K2Ag8MnAl5F28 (space group P4/m), (001) surface, slab: large by the study of adsorption in HSE06+D4 (starting from r2SCAN+rVV10's structures) (remark: on one of two sides that nearly tie) -> HSE06-D4 adsorption energy of H2O -0.86 eV
ternary skutterudite Rh2Ge3Se3 (space group R-3) by r2SCAN -> crystal density 6.92 g cm⁻³, ΔE vs. competing phases -57 meV atom⁻¹, atomization energy per atom 4.31 eV/atom [observed: RhGe1.5Se1.5 (alloy, skutterudite-type, ordered anions, R-3): density 7.03 g/cm³ (298 K, X-ray density)]
Co4Ni15Zn (space group P4/mmm) by r2SCAN -> cell volume per atom 10.7 Å3/atom
InCrNbO7 (space group P-3) by G0W0 from r2SCAN -> theoretical Eg^G₀W₀ 4.05 eV
Ba4Ga8Ge15 (space group I-42m), (001) surface plane by r2SCAN -> E_surf 0.94 J m-2
ReCoB (space group Pnma) by r2SCAN -> cell volume per atom 9.8 Å3/atom [observed: volume 9.94 Å³/atom (diffraction)]
Rb2PbSe3 (space group C2/m) by r2SCAN+rVV10 -> cell volume per atom 36.9 Å3/atom
V2Re (space group I4/mmm), species: O2 by r2SCAN -> energy release (−ΔE) on reactive uptake of O2 8.67 eV per molecule, relative mass taken up as O2 in the first step 2.2 %